| crystal | symmetry | case | theory | remark | result | observed |
|---|---|---|---|---|---|---|
| MgCd3Zn2Se6 | P3m1, No. 156 | ε_biax = +2.4% in the (11-20) plane, all other strains zero | DFT (PBEsol) | - | softest optical mode frequency at q = 0 (negative if unstable) 23.92 1/cm | - |
| Ti3Sn | I4/mmm | - | DFT-LDA | - | average volume per atom 17 Å3/atom | - |
| cubic MnZrF6 | Fm-3m | +0.5% biaxial strain in the (001) plane | hybrid DFT (HSE06) | without LO-TO splitting | ω_max(Γ) 637 1/cm | - |
| WMo | Cmme, No. 67 | - | DFT (PBEsol) | without LO-TO splitting | ω_max(Γ) 257 1/cm | - |
| Sb2S3 | P-3m1, No. 164 | - | r²SCAN+D3(BJ) | - | average volume per atom 24 Å3/atom | Sb2S3 (Pnma): volume = 24.25 Å³/atom (diffraction) |
| alpha-YSF | - | - | Hartree-Fock+SOC | - | average volume per atom 17 Å3/atom | YSF (P63/mmc): volume = 19.88 Å³/atom (diffraction) |
| HfTiAu2 | P4mm, No. 99 | external pressure of 2.5 GPa | DFT-LDA | - | density of states within about 0.2 eV of the Fermi energy 0.500 states/eV per atom; average Fermi velocity 4.513 10⁵ m/s | - |
| PtCoSi | P4/nmm | - | DFT (PBEsol) | without LO-TO splitting | ω_max(Γ) 442 1/cm | - |
| NiSi2 | Fm-3m, No. 225 | -1% isotropic strain within the (001) plane | r²SCAN+rVV10 | - | density of states within about 0.2 eV of the Fermi energy 0.270 states/eV per atom; average Fermi velocity 6.534 10⁵ m/s; free-carrier plasma energy averaged over all directions 5.281 eV; unscreened plasma energy in the basal plane 5.176 eV; unscreened plasma frequency along c 5.486 eV; direction-averaged ρλ 14.08 10⁻¹⁶ Ω m² | unstrained NiSi2 (Fm-3m): plasma energy = 4.6 eV (Drude fit to optical constants); unstrained NiSi2 (Fm-3m): plasma energy = 4.6 eV |
| TaFeIrZn | F-43m, No. 216 | - | DFT (r2SCAN) | - | enthalpy of formation -0.3 eV/atom | - |
| SrAg2SiS4 | I222 | - | PET-MAD-S 1.6+D3(BJ) (machine-learned potential) | - | bulk modulus B 53 GPa | - |
| SrIrGe3 | Fmm2, No. 42 | - | SG4 | - | calculated energy band gap 0.0 eV | - |